[r²SCAN+rVV10] Ga2Te5 (I4/m), Cr substituting for Ga, 1 in 8: calculated widest gap near the Fermi level = 0.419 eV, calculated gap between filled and empty levels = 0.287 eV; vs lab value: Ga2Te5 (I4/m): smallest direct gap = 1.36 eV (film, optical absorption corrected for scattering)
[PBEsol] ordered Cs0.5K0.5MgSb (P4mm, tetragonal), neutral Cs-on-K antisite defect (Cs_K), 24-atom cell: calculated widest gap near the Fermi level = 0.941 eV, calculated gap between filled and empty levels = 0.941 eV
[HSE06] NiC2N2S2 (C2/m, monoclinic), Fe substitutional on Ni (Fe_Ni), 1 in 4: calculated widest gap near the Fermi level = 2.332 eV, calculated gap between filled and empty levels = 2.332 eV, net spin moment of the cell = 7.999 μB, largest spin moment on one atom = 1.906 μB; vs lab value: undoped NiC2N2S2 (C2/m): band gap = 2.5 eV (powder, diffuse reflectance)
[LDA] Bi3Sb3S4Te5 (P1, triclinic), Si substitutional on Bi (Si_Bi) (next to 3 S and 3 Te), 1 in 6: calculated widest gap near the Fermi level = 0.507 eV, calculated gap between filled and empty levels = 0.000 eV
[TM] cesium thallium bromide (CsTlBr2) (R-3m, rhombohedral): calculated widest gap near the Fermi level = 3.190 eV, calculated gap between filled and empty levels = 3.190 eV
[HSE06] Ga2Se3 (I41md), Sb substituting for Se (3-fold site), 1 in 24: calculated widest gap near the Fermi level = 1.638 eV, calculated gap between filled and empty levels = 0.000 eV; vs lab value: undoped Ga2Se3 (phase not stated): band gap = 2.0 eV
[r²SCANh] ruthenium lead oxide (RuPb3O6) (Cmc2_1, orthorhombic): calculated widest gap near the Fermi level = 1.480 eV, calculated gap between filled and empty levels = 1.480 eV, largest spin moment on one atom = 0.917 μB
[PBEsol] sodium hafnium iodide (Na2HfI6), neutral Na vacancy (V_Na) in a sheet, 36-atom cell: calculated widest gap near the Fermi level = 2.332 eV, calculated gap between filled and empty levels = 0.000 eV